Computed values

We ran r2SCAN+rVV10 on tetragonal Li₅Tl₄Ag₄Zn₂In₅S₂₀ (space group I4̄) and found that its cell volume per atom is 23.2 Å^3/atom.

When trigonal CrRhTe₂ (space group P3̄m1) is calculated with r2SCAN meta-GGA, the total magnetic moment per atom is 0.00 μ_B/atom.

We ran HSE06 with spin-orbit coupling on monoclinic AgBiO₂ (space group C2/c) and found that its theoretical band gap is 1.96 eV.

When a (100) slab of reedmergnerite (NaSi₃BO₈) is calculated with r2SCAN+rVV10, the ionization potential (semilocal DFT) is 7.75 eV and the electron affinity (semilocal DFT) is 1.77 eV.

When monoclinic ZnNiP₂S₆ (space group P2/m) is calculated with r2SCAN+rVV10, the cell volume per atom is 19.1 Å^3/atom.

When L-SbOF (space group Pnma) is calculated with rev-vdW-DF2, the ρ is 5.17 g/cm3 and the energy relative to the most stable decomposition products is 8 meV/atom.

We ran DFT-LDA on Sc5Ti4N7 (space group C2/m) and found that its modulus of rigidity is 148 GPa and its Young's modulus is 357 GPa.

When rhombohedral Ra₇Ba₂₅O₃₂ (space group R3̄m) is calculated with HSE06 hybrid DFT, the theoretical minimum direct energy gap is 3.23 eV and the theoretical band gap with SOC is 3.12 eV.

We ran r2SCAN meta-GGA on a (010)-oriented triclinic Lu₇HfW₁₁SbO₄₈ surface (space group P1) and found that its surface energy is 0.45 J/m².

When Li4Cu2Zn7Al4Se16 (space group I-42m) is calculated with r2SCAN meta-GGA, the cell volume per atom is 22.0 Å^3/atom.

When tetragonal ScZr₂As₃ (space group P4/nmm) is calculated with r2SCAN meta-GGA, the ΔE_f is -1.39 eV atom⁻¹.

When a (0001)-oriented rhombohedral LiTiIO₆ surface (space group R3̄) is calculated with r2SCAN+rVV10, the ionization potential (semilocal DFT) is 9.12 eV and the electron affinity (semilocal DFT) is 6.32 eV.

When trigonal Ta₅Sn₂C₄ (space group P3̄m1) is calculated with r2SCAN meta-GGA, the modulus of rigidity is 46 GPa and the Young's modulus is 118 GPa.

We ran r2SCAN meta-GGA on monoclinic LaTaO₄ (space group C2/c) (remark: without LO-TO splitting) and found that its highest phonon wavenumber at q = 0 (without LO–TO splitting) is 797 1/cm. In the lab, LaTaO4 (P21/c) shows a highest zone-centre phonon of 832 cm⁻¹ (polycrystal, 97.5% dense, infrared reflectivity fit).

When cubic CoRuAlSi (space group F4̄3m) is calculated with r2SCAN meta-GGA, the cell volume per atom is 11.8 Å^3/atom.

We ran r2SCAN meta-GGA on CsSc4SnO2Te2 (space group P4/mmm) and found that its cell volume per atom is 24.4 Å^3/atom.

When tetragonal Mg₅Zn₃O₈ (space group P4/mmm) is calculated with r2SCAN meta-GGA, the total magnetic moment per atom is 0.00 μ_B/atom.

When Li2NbNi9Zn4Sb2 (space group I4/mmm) is calculated with r2SCAN meta-GGA, the cell volume per atom is 13.3 Å^3/atom.

When a (010)-oriented monoclinic Ba₂MnO₃ surface (space group C2/c) is calculated with PET-MAD, on structures that it relaxed and DFT didn't (remark: on (010), O next to Ba, H to O), the E_ads(dissociated H₂O, adjacent fragments, MLIP//MLIP) is -0.83 eV.

We ran r2SCAN meta-GGA on (NH4)3Zn5In2F15 (space group C2) and found that its cell volume per atom is 9.4 Å^3/atom.

When MgBeS2 (space group I-42d) is calculated with r2SCANh, the ΔE_f is -1.41 eV atom⁻¹.

When tetragonal Ba₂PdGaO₂ (space group P4/nmm) is calculated with r2SCAN meta-GGA, the ΔE_f is -2.00 eV atom⁻¹.

We ran r2SCAN+rVV10 on a (011̄2)-oriented rhombohedral Li₃Sr₂Bi surface (space group R3̄m) and found that its surface energy is 0.45 J/m².

We ran r2SCAN meta-GGA on cubic NaLa₃SiS₃ (space group I4₁32) and found that its ΔE_f is -1.87 eV atom⁻¹.